{"formula": "WMoSe4", "case": "Cr(W) center in a sheet, doped with 12.5% chromium", "xc": "HSE06", "remark": "doubtful", "theoretical widest DOS gap near the Fermi level EF [eV]": 1.790, "theoretical HOMO-LUMO energy gap ΔEHL [eV]": 1.790}
{"formula": "Sn3S2Se4", "sg": "Cm, monoclinic", "case": "two-dimensional crystal, 1-layer slab", "xc": "r²SCAN+D3(BJ)", "remark": "doubtful: it includes the strain energy of another functional's geometry", "E_form [eV per atom]": -0.42}
{"formula": "Rh", "case": "thin film exposing the (001) face, ~12 Å thick, outermost Rh replaced by Pt", "xc": "PBE", "average DOS within approximately ±0.2 eV of the Fermi level [states/eV per atom]": 1.602}
{"formula": "MoN", "sg": "P63/mmc, hexagonal", "case": "(11-20)-oriented surface, d_slab = 7.1 Å", "xc": "r2SCAN", "work function Φ [eV]": 4.23, "experimental value": "MoN (phase not stated): work function = 5.33 eV (capacitor top electrode material)"}
{"formula": "InGa3Se4", "sg": "P3m1", "case": "Fe substituting for Ga (site 2 of 3), 1 in 12", "xc": "SevenNet-0+D3(BJ) (machine-learned potential)", "energy of substitution [eV]": 1.66}
{"formula": "NbTi3CN3", "sg": "R3m, rhombohedral", "xc": "PBEsol", "average DOS within approximately ±0.4 eV of the Fermi level [states/eV per atom]": 0.390}
{"formula": "rutile HfO2", "sg": "P42/mnm", "xc": "MACE-MPA-0+D3(BJ) (machine-learned potential)", "cell volume per atom [Å3/atom]": 12.6, "experimental value": "HfO2 (P21/c): volume = 11.53 Å³/atom (diffraction)"}
{"formula": "Pd2Si", "sg": "P31m, trigonal", "case": "neutral Pd(Si) center (site 2 of 2), 27-atom simulation cell, Si-rich chemical potentials", "xc": "PBE", "remark": "doubtful: it includes the strain energy of another functional's geometry", "E_form [eV]": 5.32}
{"formula": "NiCoFe", "sg": "I4mm, tetragonal", "xc": "MACE-MPA-0 (machine-learned potential)", "lowest zone-centre optic mode frequency (negative when imaginary) [cm⁻¹]": 133.9}
{"formula": "SnPb4Se4Te", "sg": "R3m, rhombohedral", "case": "(11-20)-oriented surface, d_slab = 6.5 Å", "xc": "PBEsol", "average nearest-neighbor distance [Å]": 2.772, "slab thickness between the outermost nuclei [Å]": 4.442, "shortest nearest-neighbor distance [Å]": 2.554}
{"formula": "rock-salt CaSe", "sg": "Fm-3m", "case": "(110) surface, 4.2 Å film", "xc": "revTPSS", "surface energy per unit area [J/m²]": 0.71}
{"formula": "Bi2In2Ni3", "sg": "C2/m, monoclinic", "xc": "r2SCAN", "average DOS within approximately ±0.2 eV of the Fermi level [states/eV per atom]": 0.474}